Calculated properties

We ran r2SCAN meta-GGA on U4GdN4S5 in I4/mmm and found that its Gd spin moment magnitude (with SOC) is 6.94 Bohr magnetons and its total spin moment (SOC included) is 2.71 μB per formula unit.
We ran r2SCAN meta-GGA on AlN in R3m and found that its modulus of elasticity in shear is 133 GPa, its tensile modulus is 329 GPa, its ν is 0.24, its density ρ is 3.26 g/cm^3, its inverse volume compressibility is 210 GPa and its universal anisotropy index (5G_V/GR + KV/KR − 6) is 0.17. When AlN (P63mc) is measured, the shear modulus is 127 GPa (ceramic, hot pressed, 1% porosity) and the Poisson's ratio is 0.237 (ceramic). When AlN (phase not stated) is measured, the Young's modulus is 320 GPa (ceramic, density 3.0 g/cm3). When AlN (wurtzite, P63mc) is measured, the density is 3.26 g/cm³ (300 K) and the bulk modulus is 208 GPa (powder, high-pressure XRD).